{"formula": "WAlAs", "sg": "I4mm", "case": "(110) surface, 4.6 Å film", "xc": "DFT-PBEsol", "specific surface energy [J m⁻²]": 1.81}
{"formula": "WS2", "sg": "P63/mmc", "experiment": "volume 17.68 Å³/atom (diffraction)", "xc": "PET-OMAD-S+D3(BJ) (machine-learned potential)", "volume [Å³ per atom]": 16.5}